Task: estimate the r2SCAN result for monoclinic LiMnMoO4F (Cc, monoclinic).
Answer: calculated minimum direct band gap 1.95 eV

In experiments on BeO (P63mc), the band gap is 10.6 eV.
Q: What does HSE06 give for BeO (Pa-3)?
A: The calculated minimum direct band gap is 7.54 eV.

Task: estimate the r2SCAN result for monoclinic Mg3RuO5 (Cc, monoclinic).
Answer: calculated minimum direct band gap 0.83 eV

Q: What does r2SCAN+U give for CaNiScO4 (Pc)?
A: The calculated minimum direct band gap is 1.40 eV.

In the lab, ZnGa2Se4 (defective stannite, I-42m) shows a band gap of 2.32 eV (single crystal, 298 K, optical absorption). In the lab, ZnGa2Se4 (phase not stated) shows a density of 5.215 g/cm³ (X-ray diffraction).
Q: What does HSE06 give for tetragonal zinc selenogallate (P-42c, tetragonal)?
A: The calculated minimum direct band gap is 2.28 eV, the density is 5.04 g/cm^3 and the energy relative to competing phases is -21 meV/atom.

Q: What does r2SCAN+U give for monoclinic Cu2MnSnO4 (C2/m, monoclinic)?
A: The calculated minimum direct band gap is 0.80 eV.

Task: estimate the HSE06+D3 result for trigonal MnRuO3(SO4) (P-3, trigonal).
Answer: calculated minimum direct band gap 1.40 eV and density 4.57 g/cm^3

Q: What does HSE06 give for triclinic bismuth indate (P-1, triclinic)?
A: The calculated minimum direct band gap is 3.71 eV.

Experiment gives BeSe (zincblende, F-43m) a smallest direct gap of 5.5 eV (direct gap at zone centre).
Q: What does r2SCAN+rVV10 give for wurtzite beryllium selenide (P63mc, hexagonal)?
A: The calculated minimum direct band gap is 4.59 eV.

Task: estimate the HSEsol result for orthorhombic Cs2RbNbSe4 (Pnma, orthorhombic).
Answer: calculated minimum direct band gap 2.97 eV, calculated E_gap with SO coupling 2.94 eV, density 4.18 g/cm^3 and energy relative to competing phases 7 meV/atom

Task: estimate the HSE06 result for Be3SiS5 (P63mc).
Answer: calculated minimum direct band gap 3.05 eV

Q: What does HSE06 give for K3Na(SeS)(CO3) (P3)?
A: The calculated minimum direct band gap is 2.96 eV and the calculated E_gap with SO coupling is 2.88 eV.